Q: What does revM06 give for rhombohedral HgZrSe₂ (space group R3̄m, rhombohedral)?
A: The calculated smallest valence-to-conduction band gap at the same k-point is 2.090 eV.

Task: estimate the LDA result for rhombohedral ZnNiIrSr (space group R3m, rhombohedral) (remark: doubtful: it includes the strain energy of another functional's geometry).
Answer: E_f -0.19 eV atom⁻¹

Q: What does PET-OMat-S (machine-learned potential) give for NbTi2InB (space group P4/mmm)?
A: The softest optical mode frequency at q = 0 (negative if unstable) is 116.2 1/cm.

Q: What does PBEsol give for rhombohedral Ga₂In₅P₅As₂ (space group R3m, rhombohedral) (-0.75% isotropic strain within the (0001) plane) (remark: doubtful: the gap is so narrow that the bands may be crossed or inverted)?
A: The calculated band gap is 0.12 eV.

Q: What does HSE06 give for Ge5Si (space group I-4m2) (+1.6% biaxial strain in the (001) plane)?
A: The calculated band gap is 0.81 eV.

Task: estimate the PET-MAD-S 1.6 (machine-learned potential) result for α-Pd₃Nb (shear strain of +5.4% between the [110] and [001] directions) (remark: without LO-TO splitting).
Answer: highest phonon wavenumber at q = 0 (without LO–TO splitting) 206 1/cm

As measured, Al5C3N (alloy, P63/mmc) has a band gap of 2.2 eV.
Task: estimate the AK13 result for hexagonal Al₅C₃N (space group P6₃mc, hexagonal).
Answer: calculated band gap 1.39 eV

Task: estimate the HSE06 result for Ba4LaNd3N4 (space group I4mm) (remark: doubtful: it includes the strain energy of another functional's geometry).
Answer: formation energy referenced to the P4/nmm phases of BaLaN and BaNdN -154.8 meV per atom

Experiment gives HfO2 (phase not stated) an electronic permittivity of 4 (from refractive index squared) and a refractive index of 1.95 (infrared).
Task: estimate the r2SCAN result for cotunnite HfO2 (space group Pnma).
Answer: mean high-frequency relative permittivity 5.317 and long-wavelength refractive index n_∞ averaged over polarisation directions 2.306

Q: What does LDA give for tetragonal InTi₃ (space group I4/mmm, tetragonal) (uniaxially strained by -1% along [001])?
A: The electronic density of states near the Fermi level (within about 0.2 eV) is 0.969 states/eV per atom, the average band velocity magnitude at E_F is 2.430 10⁵ m/s, the strain energy is 1.018 meV per atom and the σ (uniaxial, tension positive) is -1.284 GPa.

Q: What does r²SCAN+D3(BJ) give for monoclinic IBr₃Cl₄ (space group Pm, monoclinic)?
A: The mean atomic volume is 32.9 Å³ per atom.

Q: What does PET-OMAD-S (machine-learned potential) give for hexagonal TiY₃B₈ (space group P6/mmm, hexagonal)?
A: The E_f is -0.70 eV atom⁻¹.